| Crystal | Symmetry | System | Method | Remark | Result | experimental value |
|---|---|---|---|---|---|---|
| Al<sub>13</sub>P<sub>2</sub> | R-3m, rhombohedral | - | PET-MAD-S 1.6 (machine-learned potential) | - | Voigt–Reuss–Hill shear modulus 12.06 GPa; Young's modulus (Voigt–Reuss–Hill average) 33.67 GPa; c<sub>11</sub> 82.05 GPa; c<sub>12</sub> 53.27 GPa; c<sub>13</sub> 33.04 GPa; c<sub>33</sub> 84.80 GPa | - |
| TlUF<sub>6</sub> | R-3, rhombohedral | - | LDA | - | magnetic moment 0.12 μ_B/atom | - |
| Ni<sub>7</sub>Pb | Fm-3m, cubic | - | PBEsol | - | ΔH<sub>f</sub> 0.15 eV per atom | - |
| LaGaAsBi | C2221 | at 1 GPa | v2-sregTM | - | density of electronic states g(E) within roughly 0.2 eV on either side of the Fermi level 0.077 states/eV per atom | - |
| Zr<sub>4</sub>MoGa<sub>3</sub> | I4/mcm, tetragonal | external pressure of 8 GPa | PBEsol | - | density of electronic states g(E) within roughly 0.4 eV on either side of the Fermi level 0.865 states/eV per atom | - |
| CaFeNiSi<sub>2</sub> | F222, orthorhombic | - | HSE06 | - | density of electronic states g(E) within roughly 0.4 eV on either side of the Fermi level 0.276 states/eV per atom | - |
| Ca<sub>2</sub>Nb<sub>2</sub>O<sub>7</sub> (calcium pyroniobate) | C2/m, monoclinic | biaxially strained by -2% in the (001) plane | r2SCAN | - | unit-cell parameter a 6.664 Å; cell parameter along the b axis 9.471 Å; c lattice constant 5.606 Å; volumetric mass density 3.607 g/cc; ⟨d<sub>NN</sub>⟩ 1.934 Å; shortest O–X distance (X in the first shell) 1.831 Å | unstrained Ca2Nb2O7 (phase not stated): density = 4.39 g/cm³ |
| SrAuO<sub>2</sub> | P4/mmm, tetragonal | - | r2SCAN | - | volumetric mass density 8.665 g/cc; unit-cell parameter a 4.231 Å; c lattice constant 3.389 Å | - |
| Sn<sub>3</sub>O<sub>4</sub> (tritin tetraoxide) | P2<sub>1</sub>/c, monoclinic | +3% biaxial strain in (100), no Poisson relaxation | r2SCAN+rVV10 | - | ⟨d<sub>NN</sub>⟩ 2.082 Å; shortest Sn–X distance (X in the first shell) 2.064 Å; longest Sn bond length in the first coordination shell 2.137 Å | - |
| D022 TaPd3 | I4/mmm | +1.6% uniaxial strain along [100] | PBEsol | - | volume 15.0 Å³/atom | unstrained TaPd3 (I4/mmm): volume = 15.01 Å³/atom (diffraction) |
| Ge<sub>2</sub>N<sub>2</sub>O | Imm2, orthorhombic | biaxially strained by +2% in the (100) plane | r2SCAN+rVV10 | - | hole effective mass m<sub>h</sub>* harmonically averaged over directions 1.323 m_0; strain energy 5.178 meV/atom; average in-plane stress (tensile positive) 3.468 GPa | - |
| CuAl2-type AgIn<sub>2</sub> | - | under uniaxial strain of +0.75% in the [001] direction | HSE06 | doubtful: the k-mesh, or the interpolation on it, may be too coarse | strain energy 0.248 meV/atom; applied uniaxial stress (σ > 0 for tension) 0.290 GPa | - |
| MoSn<sub>2</sub>S<sub>3</sub>Se<sub>3</sub> | R3, rhombohedral | - | rev-vdW-DF2 | - | ΔH<sub>f</sub> -0.46 eV per atom | - |
| Hf<sub>2</sub>Mn | C2/m, monoclinic | - | PBEsol | without LO-TO splitting | highest-frequency Γ mode without LO–TO splitting 254 cm-1 | - |
| PdPt<sub>3</sub>Ge<sub>8</sub> | Pm-3m, cubic | - | SevenNet-l3i5 (machine-learned potential) | - | polycrystalline longitudinal sound velocity 3.248 km/s; transverse elastic wave velocity in the polycrystal 0.771 km/s; elastic-constant Debye temperature T<sub>D</sub> 99.34 K | - |
| MnPdP | P-62m, hexagonal | - | optB88-vdW | not the ground state | magnetic moment 1.19 μ_B/atom | - |
| In<sub>4</sub>GaN<sub>4</sub>As | I-4m2, tetragonal | - | PBEsol | - | R(589 nm) 23.39 %; real part of the complex refractive index at 589 nm 2.822; extinction coefficient k at 589 nm 0.355; real part of the complex refractive index at 193 nm 1.743; extinction coefficient k at 193 nm 1.841 | - |
| Sb<sub>2</sub>STe<sub>2</sub> | P2/m, monoclinic | under uniaxial strain of -1% in the [010] direction | LDA | - | calculated band gap 0.16 eV | - |
| KCdCrBr<sub>6</sub> | P312, trigonal | biaxially strained by +1% in the (0001) plane | HSE06 | - | volume 33.9 Å³/atom | - |
| TaTi<sub>2</sub>Se<sub>6</sub> | C2/m, monoclinic | lattice fixed to that of TaSn<sub>2</sub>Se<sub>6</sub> | MVS | - | density of electronic states g(E) within roughly 0.2 eV on either side of the Fermi level 0.584 states/eV per atom; spin polarisation near the Fermi level 82.46 %; largest on-site spin moment 0.390 Bohr magnetons | - |
| Sc5Sb4S | Immm | - | PBEsol | - | density of electronic states g(E) within roughly 0.2 eV on either side of the Fermi level 0.280 states/eV per atom | - |
| SrMnHgGa<sub>2</sub> | P4/mmm, tetragonal | - | WC | - | calculated band gap 0.00 eV | - |
| Ta<sub>2</sub>Fe<sub>3</sub>Al | P4/mmm, tetragonal | - | PET-OMat-S (machine-learned potential) | - | c<sub>44</sub> 83.66 GPa; ν<sub>H</sub> 0.318; polycrystalline longitudinal sound velocity 5.217 km/s; transverse elastic wave velocity in the polycrystal 2.696 km/s; elastic-constant Debye temperature T<sub>D</sub> 377.1 K | - |
| Ag<sub>2</sub>CuInS<sub>4</sub> | I-42m, tetragonal | biaxially strained by -0.8% in the (001) plane | r2SCAN | - | strain perpendicular to the (001) plane 1.123 % | - |